Calculations on Ca$_{3}$Ga$_{3}$SbSi$_{2}$O$_{14}$ (P321) with DFT-r2SCAN yield a density of 4.28 g/cm³ and a cohesive energy (E$_{coh}$) of 5.58 eV atom⁻¹.
Calculations on Hg$_{3}$Cd$_{8}$MoTe$_{12}$ (P1) with DFT-HSE06 yield a computed energy gap of 0.58 eV.
Calculations on Ca$_{13}$Nb$_{3}$Si$_{8}$O$_{36}$ (P1) with DFT-r2SCAN (remark: the magnetic order is undecided) yield a magnetic moment of 0.02 μB/atom.
Experimentally, GdTaO4 (C2/c) has a saturation moment per atom of 1.147 μB (powder, saturating magnetisation at 2 K and 9 T). Calculations on M-type GdTaO$_{4}$ with DFT-r2SCAN yield a magnetic moment of 0.00 μB/atom.
With r2SCAN0, we obtain for BaPdHf$_{7}$O$_{16}$ (P1) a ΔE$_{f}$ of -3.48 eV atom⁻¹.
With DFT-HSE06, we obtain for BaSO4 (Pnma) a computed smallest valence-to-conduction band separation at the same k-point of 8.17 eV.
When Al2S3 (P61) is measured, the cohesive energy is 4.59 eV per atom (heats of formation). When Al2S3 (wurtzite, P63mc) is measured, the density is 2.55 g/cm³. With r2SCAN+rVV10, we obtain for Al$_{2}$S$_{3}$ (R$\bar{3}$m) a density of 2.71 g/cm³, a formation energy ΔE$_{cp}$ relative to the most competing phases of 77 meV per atom and a cohesive energy (E$_{coh}$) of 4.53 eV atom⁻¹.
Calculations on the Li$_{2}$Mg$_{2}$Ag$_{5}$(1$\bar{1}$1) surface (P$\bar{1}$) with DFT-r2SCAN yield a work function φ of 3.53 eV.
With DFT-r2SCAN, we obtain for HgZnTe2 (P-4m2) a r2SCAN high-frequency relative permittivity of 10.44.
Calculations on NiC$_{8}$O$_{2}$N$_{6}$H$_{12}$S$_{2}$ (P2$_{1}$/c) with r2SCAN+rVV10 yield a largest atom-resolved magnetic moment of 1.67 μB, a net magnetization of 0.00 T and a FM stabilisation energy against the most favourable competing order of -1 meV per magnetic atom.
With DFT-r2SCAN, we obtain for FeCo$_{4}$Al (C2/m) a density of 7.74 g/cm³, a formation energy ΔE$_{cp}$ relative to the most competing phases of 57 meV per atom, a cohesive energy (E$_{coh}$) of 4.72 eV atom⁻¹ and a DOS(E$_{F}$) of 0.73 per eV per atom.
With r2SCANh, we obtain for Ba8Pt8Te8SeO47 (P1) a bandgap calculated with spin–orbit coupling (SOC) of 3.10 eV, a density of 6.70 g/cm³ and a formation energy ΔE$_{cp}$ relative to the most competing phases of 31 meV per atom.